CoPt3 (C2/m), spins 120° spiral | DFT-PBEsol | mean distance to the nearest neighbour: 2.665 Å
Hf2W2N3 (Imm2), -3% biaxial strain in the (010) plane | LAK | density of states within about 0.2 eV of the Fermi level: 0.424 states/eV per atom
Mg (Im-3m) | vdW-DF2 | volume: 22.6 Å³ per atom; vs measured: Mg (P63/mmc): volume = 23.79 Å³/atom (diffraction)
NaH2PO4 (Fdd2) | DFT-HSE06 | calculated band gap: 7.49 eV